Calculated properties

rev-vdW-DF2 run on CsSb4O6Cl (P6/mmm, no. 191) finished: mean atomic volume = 23.3 Å³ per atom
r2SCAN+U run on Li6AlCrO4F4 (R3m) finished: mean atomic volume = 8.2 Å³ per atom
r²SCAN run on ThCd2 (P6/mmm, no. 191) finished: mean atomic volume = 25.4 Å³ per atom
r²SCAN run on AuBi (P63/mmc) finished: mean atomic volume = 25.6 Å³ per atom
r²SCAN run on half-Heusler TiRhSb finished: mean atomic volume = 19.0 Å³ per atom
r2SCAN+rVV10 run on Th2Sb3Se (P4mm) finished: mean atomic volume = 28.2 Å³ per atom
r²SCAN run on La4BiO4(SO4)(OH)S2 (Pc) finished: mean atomic volume = 16.5 Å³ per atom
r²SCAN run on PtS (P42/mmc) finished: mean atomic volume = 18.7 Å³ per atom; vs lab value: volume = 18.36 Å³/atom (diffraction)
r²SCAN run on LaRu2Si2 (I4/mmm, no. 139) finished: mean atomic volume = 17.9 Å³ per atom
r2SCAN+rVV10 run on Ba3ZrTi2O9 (Cm, no. 8) finished: mean atomic volume = 13.3 Å³ per atom
r2SCAN+rVV10 run on Ga2S3 (C2) finished: mean atomic volume = 21.6 Å³ per atom; vs lab value: Ga2S3 (Cc): volume = 21.34 Å³/atom (294 K, diffraction)
r²SCAN run on Ca3NH3 (Pm-3m, no. 221) finished: mean atomic volume = 16.2 Å³ per atom